Simulation summary

LaCoSi (P4/nmm), neutral Si-on-Co antisite, 24-atom cell, from the pure elements
functional: DFT (PBEsol)
formation energy: 0.95 eV

scandium chloride (ScCl₃), atomically thin sheet
functional: DFT (PBE)
average in-plane Young's modulus Y2D: 19.20 N/m

iron chloride (FeCl₃), atomically thin sheet
functional: DFT (r2SCAN)
remark: not the ground state
IP: 7.79 eV

silver copper germanide (Ag₅CuGe₂) (Pmm2, No. 25), Zn-on-Ge substitution (site 1 of 2), doped with 25% zinc
functional: LDA+SOC
near-Fermi-level density of states (DOS, window half-width ≈ 0.4 eV): 0.301 states/eV per atom

Sb4S3Te3 (Cm)
functional: DFT (LDA)
calculated Eg (direct): 0.226 eV

Ti₂CN(100) slab (Pmmn, No. 59), 9.0-Å-thick slab
functional: DFT (PBE)
calculated electronic band gap: 0.00 eV

BiSbI₆ (R3, No. 146)
functional: PBE+D3(BJ)
a-axis lattice constant: 7.458 angstrom
unit-cell edge length c: 20.54 angstrom
mass per unit volume: 5.500 g/cc
nearest-neighbor distance averaged over all atoms: 3.042 angstrom
mean layer spacing: 6.846 angstrom

PbSn₃Se₂S₂ (P4/mmm, No. 123)
functional: DFT (r2SCAN)
atomic volume: 26.5 Å^3/atom

FePtSi2 (P21), (001) surface, 14.1 Å film
functional: rev-vdW-DF2
remark: doubtful: it includes the strain energy of another functional's geometry
E_surf: 1.84 J m-2

intermetallic FePt₂Hg(110) slab (P4/mmm, No. 123), 6.1-Å-thick slab
functional: DFT (r2SCAN)
calculated electronic band gap: 0.00 eV

ThCr2Si2-type Rh₂BaAs₂, P-on-As substitution, substituted fraction x = 1/10
functional: LAK
remark: doubtful: it includes the strain energy of another functional's geometry
ΔE_sub: -0.36 eV

body-centered cubic Mo(110) slab, 13.4-Å-thick slab
functional: DFT (r2SCAN)
remark: doubtful: it includes the strain energy of another functional's geometry
E_surf: 3.04 J m-2
measured: Mo (Im-3m): mean surface energy 2.6 J/m²

MoW₃S₄Te₄ (Pm, No. 6), neutral vacant W site (next to 2 Mo, 1 S and 5 Te), 24-atom cell, μi = μi(pure element)
functional: PET-OMat-S (machine-learned potential)
remark: doubtful: it includes the strain energy of another functional's geometry
formation energy: 1.70 eV

L10 NiCo(110) slab, 3.4-Å-thick slab
functional: DFT (LDA)
near-Fermi-level density of states (DOS, window half-width ≈ 0.2 eV): 1.504 states/eV per atom
spin polarisation in the vicinity of the Fermi level: -70.30 %
max. atomic spin moment ms: 1.749 μB

ordered NiGe₀.₅Si₀.₅(010) slab (Pmn2₁, No. 31), 16.2-Å-thick slab
functional: DFT (PBE)
E_surf: 1.64 J m-2

wurtzite CdTe (P6₃mc, No. 186)
functional: DFT (PBEsol)
a-axis lattice constant: 4.583 angstrom
unit-cell edge length c: 7.516 angstrom
mass per unit volume: 5.831 g/cc
nearest-neighbor distance averaged over all atoms: 2.809 angstrom
closest atom–atom distance: 2.809 angstrom
measured: a = 4.57, c = 7.47 Å, density 5.9 g/cm³ (wurtzite, 300 K)

rock salt SnSe(110) slab (Fm3̄m, No. 225), 14.7-Å-thick slab
functional: DFT (PBEsol)
E_surf: 0.44 J m-2

NiPS3 (C2/m), sheet, 1 layer
functional: PBE+D3(BJ)
remark: not the ground state; doubtful: the smearing may have much effect on the result
net magnetization: 0.39 μB per atom

cubic SrSi₂, Bi-on-Si substitution, substituted fraction x = 1/16
functional: DFT (r2SCAN)
remark: doubtful: it includes the strain energy of another functional's geometry
ΔE_sub: 0.86 eV

As₂Se₃ (P2₁/c, No. 14), atomically thin sheet, 2-layer
functional: HSEsol
IP: 5.64 eV

GeSb₂S₂Te₂ (R3m, No. 160), atomically thin sheet, 1 layer thick
functional: rev-vdW-DF2
E_f: -0.12 eV/atom

Ti₂N₂O (Cmc2₁, No. 36), neutral N self-interstitial, periodic cell with 30 atoms
functional: DFT (PBE)
net spin magnetic moment per cell: 1 μB
max. atomic spin moment ms: 0.137 μB

Si₁₂C₁₀SnGe (Amm2, No. 38)
functional: MACE-MPA-0 (machine-learned potential)
polycrystalline shear wave velocity: 5.102 km s⁻¹
Debye characteristic temperature from elastic data: 735.2 K

ordered GaAs₀.₅Sb₀.₅(112̄0) slab (P3m1, No. 156), 10.6-Å-thick slab
functional: PBE+D3(BJ)
IP: 4.79 eV

intermetallic Hf₂Ti₂AuZn (Cm, No. 8)
functional: DFT (PBEsol)
atomic volume: 17.7 Å^3/atom

ordered Sn₀.₅Ge₂.₅N₄ (I4̄, No. 82)
functional: HSE06@PBE
calculated electronic band gap: 2.71 eV

Ag3In4 (Amm2)
functional: PW91
near-Fermi-level density of states (DOS, window half-width ≈ 0.4 eV): 0.340 states/eV per atom

tetragonal CrB(110) slab (I4₁/amd, No. 141), 5.1-Å-thick slab
functional: revPBE
remark: doubtful
calculated electronic band gap: 0.00 eV
measured: bulk CrB (orthorhombic, Bf type, Cmcm): band gap 0 eV (metallic, no gap)

Ga₂NAs (Pmc2₁, No. 26)
functional: DFT (PBE)
calculated electronic band gap: 0.00 eV

WSeS (P3̄m1, No. 164)
functional: GFN1-xTB (tight binding)
calculated largest gap near EF: 1.187 eV
calculated electronic gap between occupied and empty levels: 1.187 eV
measured: WSeS (P3m1): optical gap 1.9 eV (film, 1 layer, 0 K, photoluminescence)

M'-YTaO4 (P2/c), neutral O vacancy (3-fold site), 24-atom cell
functional: DFT (PBE)
calculated largest gap near EF: 2.723 eV
calculated electronic gap between occupied and empty levels: 1.083 eV
measured: YTaO4 (P2/c): optical gap 5.1 eV (at an unstated temperature, from absorption and luminescence, on a powder)

tungsten nitride (WN₂) (P6̄m2, No. 187), (112̄0) facet, 5.8-Å-thick slab
functional: DFT (PBE)
remark: doubtful: it includes the strain energy of another functional's geometry
E_surf: 3.52 J m-2